When W5Mo2 (space group Fmmm) ((100) biaxial strain, ε = +1.5%) is calculated with PBE, the V/N is 16.4 Å^3/atom.
When sodium bismuth disulfide (NaBiS2) (space group R-3m) ((0001) biaxial strain, ε = -1.5%) is calculated with PBE, the V/N is 24.0 Å^3/atom.
We ran PW91 on HgSnS2 (space group P4/mmm) and found that its V/N is 22.7 Å^3/atom.
When Ga2AsSb (space group P3m1) is calculated with LDA, the V/N is 24.9 Å^3/atom.
We ran PBE on In2GaAlSe6 (space group R3) and found that its V/N is 24.2 Å^3/atom.
We ran PET-OMat-S (machine-learned potential) on AgCu3Ni2Sn2 (space group Pmm2) (+1.5% [100] uniaxial strain) and found that its V/N is 14.7 Å^3/atom.
We ran PBE on Pb2CGe (space group P-4m2) and found that its V/N is 25.8 Å^3/atom.
In the lab, CdTe (F-43m) shows a volume of 34.01 Å³/atom (diffraction). We ran PBE+D3 on cadmium(II) telluride (CdTe) (space group P6222) and found that its V/N is 31.2 Å^3/atom.